Computed values

TiSSe, atomically thin sheet by GGA-PBEsol => computed E_g 0.00 eV
ordered PdGe0.4Si0.6 (No. 12) by r2SCAN+SOC (remark: doubtful: the average over energy may be far from the value at the Fermi level itself, and can even change the other way) => D(E) averaged from about 0.2 eV below to about 0.2 eV above E_F 0.306 states/eV per atom
Co2HfSi2 (No. 139), at 4 GPa by LDA (VWN) => D(E) averaged from about 0.2 eV below to about 0.2 eV above E_F 0.516 states/eV per atom
PbZnSe2 (No. 166) by LDA => formation energy from the elements -0.43 eV/atom
TiVO4 (I-4m2), +3.6% uniaxial strain along [001] by r²SCAN => D(E) averaged from about 0.2 eV below to about 0.2 eV above E_F 0.574 states/eV per atom, spin polarization near the Fermi level 100 %, largest local spin magnetic moment μ_spin 1.069 μB
ordered CuIn0.5Ga0.5O2 (No. 12) by vdW-DF => electron band mass 0.43 m₀
cubic HfO2 (No. 225), at 16 GPa by GGA-PBEsol (remark: doubtful) => average volume per atom 10.2 A^3/atom; vs experimental value: HfO2 (Fm-3m) at ambient pressure: volume = 11.15 Å³/atom (diffraction)
ordered CuAl0.5Ga0.5O2 (No. 44) by GGA-PBEsol => average volume per atom 10.4 A^3/atom
TiWNi4 (No. 12) by GGA-PBE => lattice constant a 8.562 Å, cell length b 2.749 Å, length of lattice vector c 6.921 Å, density ρ 10.40 g/cm3, average distance from each atom to its closest neighbor 2.557 Å, conventional unit cell angle β 113.8 °
MoVS2Te2 (No. 156), +1.5% uniaxial strain along [1-100] by rVV10 => computed E_g 0.00 eV
tetragonal PtS by GGA-PBEsol => lowest q = 0 optical phonon frequency ν_opt (minus sign if imaginary) 105.8 cm⁻¹
WSn3S8 (Imm2) by LDA (remark: doubtful: it includes the strain energy of another functional's geometry) => formation energy from the elements -0.41 eV/atom
ZrNBr, sheet by HSE06@PBE => computed E_g 3.09 eV
CoIr2PdSi4 (Pm), at 12 GPa by r²SCAN => computed E_g 0.00 eV
PdNi3GeSi3 (No. 6) by PET-OMat-S (machine-learned potential) => average volume per atom 13.3 A^3/atom
CuPt-ordered In0.5Al0.5P (No. 160), -3.6% biaxial strain in the (0001) plane by GGA-PBEsol => ε_⊥ (normal to the (0001) plane) 2.222 %
ordered GeS0.25Se0.25Te0.5, atomically thin sheet by vdW-DF-cx => ionisation energy 4.45 eV
In6As5N (P31m), +2.4% biaxial strain in the (0001) plane by r²SCAN => average volume per atom 26.7 A^3/atom
Tl2DyCuCl6 (No. 225) by HSE => net magnetic moment μ 0.50 Bohr magnetons per atom
InGaAsSb (P3m1), -3.6% biaxial strain in the (0001) plane by PBE+D3 => D(E) averaged from about 0.2 eV below to about 0.2 eV above E_F 0.174 states/eV per atom, mean Fermi velocity ⟨v_F⟩ 3.640 10⁵ m/s
TbNi4P2 (P42/mnm) by GGA-PBE => formation energy from the elements -0.84 eV/atom
hexagonal MoP, +3.6% uniaxial strain along [11-20], other dimensions held by r²SCAN => D(E) averaged from about 0.2 eV below to about 0.2 eV above E_F 0.427 states/eV per atom, mean Fermi velocity ⟨v_F⟩ 5.715 10⁵ m/s
cubic perovskite YAlO3 (No. 221) by MACE-MPA-0+D3(BJ) (machine-learned potential) => formation energy from the elements -3.46 eV/atom; vs experimental value: YAlO3 (perovskite, Pnma): formation enthalpy = -1813.4 kJ/mol (298 K)
PbZnTe2 (No. 115), on the lattice of CdZnTe2 by GGA-PBEsol => lowest q = 0 optical phonon frequency ν_opt (minus sign if imaginary) -40.78 cm⁻¹